First-principles data

Ag₂ClBr(110) slab in I4̄2d, 10.6 Å film / DFT-HSE06 / CBM depth below vacuum: 4.50 eV
InPt₂Ca in P6₃/mmc, Zr on the Ca site (Zr(Ca)), 1 in 8 / DFT-r2SCAN / DOS within ~0.4 eV of EF: 0.410 states/eV per atom
PbMg₂F₆(101̄1) slab in P3̄1m, 10.3 Å film / HSEsol / CBM depth below vacuum: 2.19 eV
TaRhNiCu in I-4m2, (100) surface, 7.6 Å film / rMS-RPBEl / DOS within ~0.2 eV of EF: 0.849 states/eV per atom
Pt₈Sc₄YLa₃ in I4/mmm / PET-MAD-S 1.6 (machine-learned potential) / ΔHf: -1.23 eV atom⁻¹
PtLaGe₂ in P2₁/m, neutral La monovacancy (V(La)), 32-atom cell / HSEsol / DOS within ~0.4 eV of EF: 0.345 states/eV per atom
CuNbSe₂(112̄0) slab in P6₃mc, 8.8 Å film / BEEF-vdW / ionization potential: 4.65 eV
In₂Au₄Sb(101̄1) slab in R3̄m, 15.6 Å film / N12 (remark: doubtful: it includes the strain energy of another functional's geometry) / surface energy σ: 0.19 J/m2
MnCo in Pm3̄m / DFT-r2SCAN / lattice parameter a: 2.843 Å / density: 8.232 g/cm^3 / mean nearest-neighbour (NN) spacing: 2.462 Å / average distance from Co to its 8 nearest neighbors: 2.462 Å
Sr4Ni3PdSe8 in C2/m / SevenNet-0 (machine-learned potential) (remark: doubtful: it relaxed to a cell whose proportions differ from the given one's by over 8%) / ΔHf: -1.10 eV atom⁻¹
Pd₂RuSc₃(110) slab in P4/mmm, 9.1 Å film / AM05 / DOS within ~0.2 eV of EF: 0.663 states/eV per atom
TlSrO₂Br(010) slab in P2₁/m, 4.4 Å film / DFT-r2SCAN / calculated band gap Eg: 2.93 eV
wurtz-stannite HgCu₂SiS₄, Mn on the Si site (Mn(Si)), 1 in 4 / DFT-r2SCAN / total spin magnetic moment of the cell: 3 Bohr magnetons / max. atomic spin moment ms: 3.715 Bohr magnetons
CsC₂N₅ in C2/c / DFT-r2SCAN / lattice parameter a: 8.423 Å / unit cell dimension b: 11.10 Å / lattice parameter c: 6.902 Å
HgTl₂GeBr₆ in R3, Pb on the Tl site (Pb(Tl)) (site 1 of 2), 1 in 6 / DFT (LDA) (remark: doubtful) / total spin magnetic moment of the cell: 0.048 Bohr magnetons / max. atomic spin moment ms: 0.013 Bohr magnetons
Sn₄GeSi₇ in Cm, neutral Sn monovacancy (V(Sn)) (site 4 of 4), 36-atom cell, from the pure elements / PET-OMat-S (machine-learned potential) (remark: doubtful: a label or description may not fit the structure that was computed) / energy of formation: 0.65 eV
Ga3NAsSb in Imm2 / DFT (LDA) (remark: doubtful: it includes the strain energy of another functional's geometry) / ΔHf: -0.08 eV atom⁻¹
Ag₃Pd(101̄1) slab in P6₃/mmc, 10.1 Å film / LDA (VWN) (remark: doubtful: it includes the strain energy of another functional's geometry) / surface energy σ: 1.49 J/m2
Ga₅NiCoLa in Imm2 / DFT-HSE06 / calculated band gap Eg: 0.00 eV
InNiGe in F-43m, (110) surface, 8.4 Å film / DFT-HSE06 / DOS within ~0.2 eV of EF: 0.462 states/eV per atom
Pd₆TaTe in P4/mmm, neutral Pd-on-Te antisite (Pd(Te)), 32-atom cell, from the pure elements / MACE-MPA-0 (machine-learned potential) / energy of formation: 0.22 eV
SnPb₂S₂Te(101̄0) slab in P3̄m1, 3.7 Å film / DFT-HSE06 (remark: doubtful: the cell's symmetry or starting geometry may have kept it from a lower structure) / ionization potential: 4.18 eV
CuCa₂O₃ in Immm / DFT-PBEsol / volume: 12.3 Å³/atom; vs experimental value: volume = 12.56 Å³/atom (diffraction)
BiCuO₃(001) slab in P2₁/c, 4.2 Å film / DFT-r2SCAN / ionization potential: 5.55 eV
L12 Co₃V(311) slab, 6.3 Å film / MEAM (force field) / surface energy σ: 2.37 J/m2
Al₆Ru in Cmcm, Hg on the Al site (Hg(Al)) (site 3 of 3), 1 in 24 / OFR2 / DOS within ~0.4 eV of EF: 0.273 states/eV per atom
NbNaKOF₅(100) slab in P4/nmm, 11.9 Å film / DFT-HSE06 / calculated smallest direct gap: 6.049 eV
Ni₆TaHf in P6̄m2, neutral Ni monovacancy (V(Ni)) (site 2 of 2), 24-atom cell / DFT-HSE06 / DOS within ~0.4 eV of EF: 0.304 states/eV per atom
W₃NbTa₂C₆ in Cm, neutral Ta monovacancy (V(Ta)) (site 2 of 2), 24-atom cell / DFT-PBEsol / DOS within ~0.4 eV of EF: 0.467 states/eV per atom
Ni₂Pt₃Co₃ in Immm / DFT-PBEsol / lattice parameter a: 3.628 Å / unit cell dimension b: 3.705 Å / lattice parameter c: 14.69 Å / density: 14.79 g/cm^3 / mean nearest-neighbour (NN) spacing: 2.547 Å / shortest interatomic contact: 2.524 Å
CaRh2Ge2 in P4/nmm, neutral Rh vacancy (4-fold site), 30-atom cell, from the pure elements / vdW-DF2 (remark: doubtful: it includes the strain energy of another functional's geometry) / energy of formation: 0.60 eV
zinc-blende SiGe in F-43m, Na substituting for Si, 1 in 27 / DFT-PBEsol (remark: doubtful) / substitutional energy: 2.24 eV